DFT results

We ran GGA-PBEsol on La4Y2O9 [P-3m1] and found that its calculated Eg (direct) is 3.782 eV. When silicon dioxide [P2_1/c] ((100)-plane biaxial strain: +1.5%) is calculated with mTASK, the calculated Eg (direct) is 9.360 eV. In the lab, unstrained SiO2 (P42/mnm) shows an optical gap of 8.75 eV (single crystal, 290 K, optical absorption threshold). We ran HSE on ordered Si0.5Ge0.5 [Imm2] (P = 1 GPa) and found that its calculated Eg (direct) is 0.864 eV. When zinc indium selenide [P-42m] ((001)-plane biaxial strain: +1%) is calculated with GW (G0W0@r²SCAN), the calculated Eg (direct) is 1.982 eV. Experiment gives unstrained ZnIn2Se4 (phase not stated) a smallest direct gap of 2.0 eV. We ran PBEsol+D3 on Hg5MgTe7Zn [R3m] (remark: doubtful: the gap is so narrow that the bands may be crossed or inverted) and found that its calculated Eg (direct) is 0.067 eV. When CaMgSrTe3 [C2/c] is calculated with PBEsol+D3(BJ), the calculated Eg (direct) is 2.043 eV. When HgMgSe4Zn2 [P-4m2] ((001)-plane biaxial strain: -4.5%) is calculated with HSE, the calculated Eg (direct) is 1.612 eV, the strain energy is 21.40 meV per atom and the average in-plane stress (tensile positive) is -3.127 GPa. We ran DD-r²SCANH on ordered Ga0.5Al0.5N [Pmm2] and found that its calculated Eg (direct) is 4.630 eV.